| crystal | symmetry | method | result | expt. |
|---|---|---|---|---|
| LiAgO | I4/mmm, no. 139 | hybrid DFT (HSE06) | calculated minimum vertical gap between the valence and conduction bands 3.07 eV; calculated band gap in the presence of spin-orbit coupling 2.41 eV | - |
| zinc-blende MgTe | - | hybrid DFT (HSE06) | calculated minimum vertical gap between the valence and conduction bands 3.28 eV; calculated band gap in the presence of spin-orbit coupling 2.99 eV | band gap = 3.6 eV, band gap = 3.4 eV (zincblende, direct, low temperature) |
| Ag2HfTe3 | C2/m | hybrid DFT (HSE06) | calculated minimum vertical gap between the valence and conduction bands 1.18 eV; calculated band gap in the presence of spin-orbit coupling 0.91 eV | - |
| Bi3AsSe3 | P2_1/m, no. 11 | hybrid DFT (HSE06) | calculated minimum vertical gap between the valence and conduction bands 0.85 eV; calculated band gap in the presence of spin-orbit coupling 0.26 eV | - |
| Li2Pb2S3 | C2/m, no. 12 | HSE06+D3 | calculated minimum vertical gap between the valence and conduction bands 1.53 eV; ρ 5.96 g/cc; E_hull (compound itself excluded from the hull) 43 meV atom⁻¹ | - |
| CdZn4S5 | I-4, no. 82 | HSE06+D3 | calculated minimum vertical gap between the valence and conduction bands 3.13 eV; calculated band gap in the presence of spin-orbit coupling 3.10 eV; ρ 4.40 g/cc; E_hull (compound itself excluded from the hull) 6 meV atom⁻¹ | CdZn4S5 (alloy, F-43m): band gap = 3.25 eV (film, 190 nm, optical absorption) |
| CaSn2P2 | P6_3/mmc, no. 194 | hybrid DFT (HSE06) | calculated minimum vertical gap between the valence and conduction bands 1.62 eV | - |
| Sr7ZrSi6O21 | R-3 | hybrid DFT (HSE06) | calculated minimum vertical gap between the valence and conduction bands 6.21 eV; calculated band gap in the presence of spin-orbit coupling 6.21 eV | - |
| chalcopyrite MgSiAs2 | I-42d, no. 122 | hybrid DFT (HSE06) | calculated minimum vertical gap between the valence and conduction bands 1.78 eV | band gap = 1.83 eV |
| iridarsenite (IrAs2) | P2_1/c, no. 14 | hybrid DFT (HSE06) | calculated minimum vertical gap between the valence and conduction bands 1.58 eV | - |
| RbCdCl3 | Pnma, no. 62 | HSE06+D3 | calculated minimum vertical gap between the valence and conduction bands 5.30 eV; calculated band gap in the presence of spin-orbit coupling 5.14 eV; ρ 3.84 g/cc; E_hull (compound itself excluded from the hull) -36 meV atom⁻¹ | - |
| SrGa2As2 | P6_3/mmc, no. 194 | hybrid DFT (HSE06) | calculated minimum vertical gap between the valence and conduction bands 0.35 eV; calculated band gap in the presence of spin-orbit coupling 0.34 eV | - |
| Mg2Ga2Se3S2 | P-3m1, no. 164 | hybrid DFT (HSE06) | calculated minimum vertical gap between the valence and conduction bands 1.59 eV | - |
| AgBiI4 | Imma, no. 74 | hybrid DFT (HSE06) | calculated minimum vertical gap between the valence and conduction bands 2.07 eV | AgBiI4 (alloy, Fd-3m): smallest direct gap = 1.8 eV (film, UV-vis absorption) |
| Sc2MoO6 | P42/mnm | hybrid DFT (HSE06) | calculated minimum vertical gap between the valence and conduction bands 3.08 eV | - |
| trechmannite (AgAsS2) | - | hybrid DFT (HSE06) | calculated minimum vertical gap between the valence and conduction bands 2.34 eV; calculated band gap in the presence of spin-orbit coupling 2.16 eV | AgAsS2 (phase not stated): smallest direct gap = 2.14 eV (293 K, photoconductivity spectral maximum), band gap = 2.08 eV (295 K, indirect, polarization perpendicular to crystal axis, indirect absorption edge) |